Ti3Ni3PtAs4 (Cm)
functional: PBEsol
volume: 16.2 Å³ per atom

Mo (molybdenum)
functional: MACE-MPA-0 (machine-learned potential)
volume: 15.6 Å³ per atom
experimental value: volume 15.58 Å³/atom (diffraction)

CoPd₂Zn (P4mm, #99), biaxial ε∥ = +1.5%, (001) plane
functional: PBEsol
volume: 13.2 Å³ per atom

Sc₂RePt₃Si₄ (P4̄m2, #115)
functional: LDA
volume: 15.9 Å³ per atom

lapieite (CuNiSbS₃), biaxial ε∥ = -0.5%, (001) plane
functional: r²SCAN
volume: 18.6 Å³ per atom

Mo₂InGaO₈ (Imm2, #44)
functional: PBEsol
volume: 11.3 Å³ per atom

TaWMo₂Si₂Ge₆ (Imm2, #44)
functional: MACE-MPA-0 (machine-learned potential)
volume: 15.2 Å³ per atom

AlBiS (Cmc2₁, #36), biaxial ε∥ = -1%, (001) plane
functional: r²SCAN
volume: 27.2 Å³ per atom

SiSb₄Te₇ (P3̄m1, #164)
functional: vdW-DF3-opt2
volume: 31.2 Å³ per atom

La₂Sc₄As₂S (Cm, #8), biaxial ε∥ = -2.4%, (001) plane
functional: PBEsol
volume: 22.4 Å³ per atom

C₁₀H₈N₂ (P2₁/c, #14), at p = 3 GPa
functional: BEEF-vdW
volume: 9.5 Å³ per atom
experimental value: C10H8N2 (P21/c) at ambient pressure: volume 10.67 Å³/atom (100 K, diffraction)

Be₃HgZn₃S₇ (R3m, #160)
functional: HSE06
volume: 18.2 Å³ per atom

MnPt₂Co₃ (C2/m, #12)
functional: r2SCAN+rVV10
volume: 13.1 Å³ per atom

AuNi4 (Immm)
functional: EAM (force field)
volume: 12.2 Å³ per atom

Ag₃Pd₅ (C2/m, #12), C2/m ordering, 54% unlike pairs
functional: MACE-MPA-0 (machine-learned potential)
volume: 16.4 Å³ per atom

V₅Ni (P6₃/mmc, #194)
functional: PBEsol
volume: 12.8 Å³ per atom

MgCu₄P₂ (R3̄m, #166), under uniaxial strain of +1% in the [112̄0] direction
functional: SevenNet-0 (machine-learned potential)
volume: 13.8 Å³ per atom

Ta2W3Ti2 (R-3m)
functional: PBEsol
volume: 16.2 Å³ per atom

Cd₃BN₃ (P4/mmm, #123)
functional: SevenNet-l3i5 (machine-learned potential)
volume: 14.1 Å³ per atom

MgTiPt₆ (P4/mmm, #123)
functional: r²SCAN
volume: 15.1 Å³ per atom

Ti₅In (Cmmm, #65)
functional: r²SCAN
volume: 17.9 Å³ per atom

ZrTa3C4 (C2/m)
functional: r²SCAN
volume: 11.6 Å³ per atom

Sb₄As₂TeS₃ (Cm, #8), under uniaxial strain of -0.8% in the [010] direction
functional: HSE06+D3
volume: 25.7 Å³ per atom

D019 Ti₃Sn (P6₃/mmc, #194), under uniaxial strain of +1.5% in the [0001] direction
functional: r²SCAN
volume: 18.0 Å³ per atom